Al3Ga2PAs4 [Imm2] by DFT (PBEsol) => bulk modulus B 74 GPa
ScW5 [Cmmm] by HSE06 hybrid DFT => bulk modulus B 253 GPa
TiNbN2 [Pmma] by PET-OMat-S (machine-learned potential) => bulk modulus B 282 GPa
CdCaTe2 [P4/mmm] by HISS => bulk modulus B 46 GPa
InGaAl3Sb5 [R3m] by PET-MAD-S 1.6 (machine-learned potential) => bulk modulus B 48 GPa
LaPdGa2Si [I4mm] by DFT (PBEsol) => bulk modulus B 99 GPa
BaScTe3 [C2/m] by r2SCAN meta-GGA (remark: doubtful: it relaxed to a cell whose proportions differ from the given one's by over 8%) => bulk modulus B 24 GPa
Zn2AsBr [I-42d] by DFT (PBEsol) => bulk modulus B 43 GPa
HfPtGa2 [Cmcm] by HSE06 hybrid DFT => bulk modulus B 160 GPa
CdZn3SeTe3 [Amm2] by PBEsol+D3(BJ) => bulk modulus B 56 GPa
hafnium germanate [C2/m] by SevenNet-0 (machine-learned potential) => bulk modulus B 143 GPa; vs measured: HfGeO4 (I41/a): bulk modulus = 242 GPa (high-pressure angle-dispersive powder X-ray diffraction)
As2SSe2 [R-3m] by SevenNet-l3i5+D3(BJ) (machine-learned potential) => bulk modulus B 57 GPa
TiW2C2 [Immm] by HSE06 hybrid DFT => bulk modulus B 276 GPa
RbK3S2 [P-4m2] by GAM => bulk modulus B 18 GPa
Cd3Sc3As3SeS2 [Cm] by SevenNet-l3i5 (machine-learned potential) => bulk modulus B 48 GPa
Pb3ZnSTe2Se [Pm] by PET-OMAD-S (machine-learned potential) => bulk modulus B 29 GPa